{"compound": "3C-SiC:VV⁰ (back atom: Sn) at ε = (−0.2, −0.2, −0.2)%", "method": "r2SCAN hyperfine tensor", "dipolar coupling constant b for ¹³C on site C1 [MHz]": 20.7}
{"compound": "Ruddlesden–Popper Cs2SnI2Cl2", "method": "r2SCAN", "high-frequency dielectric constant ε∞ (r2SCAN)": 4.06}
{"compound": "Cs2KInF6:Cr³⁺ at 7 GPa", "method": "Our DFT code and PySCF (periodic CASCI)", "²E energy above the ground state [eV]": 1.954, "Stokes shift energy of the ⁴T_2 level [eV]": 0.448, "emission transition energy [eV]": 1.453}
{"compound": "Sb dissolved in Ag at 290°C under −0.2 GPa", "method": "VASP (PBE)", "remark": "positive pressure is hydrostatic tension", "ΔV_rel(solute) [Å^3]": 7.69, "attempt frequency (ν*) [THz]": 1.93, "diffusion activation energy Q_solute [eV]": 1.25, "base-10 logarithm of the solute diffusivity D in cm²/s": -13.14}
{"compound": "crystal of GaSb with zinc doping of 10^19.38 per cm³, thermally annealed at 400 °C following 400 °C growth at anion share 0.6 under hydrogen at 10^−1 bar", "method": "Our DFT code (r2SCAN)", "remark": "an upper limit", "base-10 logarithm of the compensating charge per cubic centimeter": 12}
{"compound": "(105) Ti2Os surface", "space_group": "I4/mmm", "method": "PBE", "surface energy σ [J/m2]": 2.29}
{"compound": "NaCuNb2O6", "space_group": "C2/m", "method": "r2SCAN", "magnetic moment per atom [μ_B/atom]": 0.00}
{"compound": "(0001) Li2La3Rh7 surface", "space_group": "R-3m", "system": "another cut", "method": "r2SCAN", "remark": "perhaps lowered by a distortion", "surface energy σ [J/m2]": 1.18}
{"compound": "(110) B2 TiZn surface", "method": "r2SCAN+rVV10", "surface energy σ [J/m2]": 2.31}
{"compound": "Pd/Rh(100) grown at 418 K with a flux of 0.02 ML s⁻¹", "method": "PBE hop and exchange barriers with kinetic Monte Carlo", "fraction of atoms intermixed into the seed by exchange [%]": 0.0}
{"compound": "Cr2IBrCl2", "space_group": "Pm", "method": "r2SCAN+rVV10", "atomic volume [Å^3/atom]": 26.7}
{"compound": "Ba2MgSi2", "space_group": "Cmcm", "method": "r2SCAN", "calculated density [g/cm^3]": 3.94, "energy above the convex hull of competing phases [meV per atom]": 28, "cohesive energy of the solid [eV/atom]": 3.49, "N(EF) [per eV per atom]": 0.14}
{"compound": "ThZr3ICl3", "space_group": "Pm", "method": "optB86b-vdW", "formation energy per atom [eV/atom]": -1.16}
{"compound": "Si: the Si(001) surface with 1 As, 2 P and 2 H added, structure 8aadc4", "method": "Our DFT code (PBEsol)", "energy relative to the initial configuration [eV]": -1.36}
{"compound": "AcRhSi3", "space_group": "I4mm", "method": "r2SCAN", "calculated density [g/cm^3]": 7.27, "energy above the convex hull of competing phases [meV per atom]": -67, "cohesive energy of the solid [eV/atom]": 5.38, "N(EF) [per eV per atom]": 0.34}
{"compound": "Lu2Os", "space_group": "I4/mcm", "method": "PBE", "atomic volume [Å^3/atom]": 22.9}
{"compound": "BaMnSbO6", "space_group": "P312", "method": "r2SCAN+U", "site magnetic moment (max.) [Bohr magnetons]": 2.38, "saturation magnetization [T]": 0.17, "abs((N_↑ − N_↓)/(N_↑ + N_↓)) at EF [%]": 100, "min(E_non-FM) − EFM [meV per magnetic atom]": 11}
{"compound": "ZnSc2S4", "space_group": "Fd-3m", "method": "r2SCAN", "high-frequency dielectric constant ε∞ (r2SCAN)": 6.80}
{"compound": "lithium disilicate", "space_group": "Ccc2", "method": "r2SCAN+rVV10", "formation energy per atom [eV/atom]": -2.86, "measured": "formation enthalpy -2560 kJ/mol (powder, 298.15 K, hydrofluoric acid solution calorimetry)"}
{"compound": "MgIn2Se4", "space_group": "I-4", "method": "HSE06", "calculated E_gap [eV]": 2.30}
{"compound": "GaSe co-doped with 10^16.6 cm⁻³ Zn and 10^16 cm⁻³ O and grown at 575 °C with an anion share of 1", "method": "Our DFT code (r2SCAN)", "remark": "an upper limit", "base-10 logarithm of the compensating charge per cubic centimeter": 12}
{"compound": "Nb3V2Si3", "space_group": "Cmcm", "system": "no spin", "method": "r2SCAN", "calculated E_gap [eV]": 0.00}
{"compound": "Cs2Ag2IBr3", "space_group": "Amm2", "method": "r2SCAN+rVV10", "atomic volume [Å^3/atom]": 34.7}
{"compound": "fourfold-coordinated vacancy adjacent to Ge in Y2O3 at Δμ(O) = −3 eV", "method": "HSE06", "first-electron thermal trap depth below the CBM [eV]": 2.45, "vertical trap depth of the first electron [eV]": 4.55}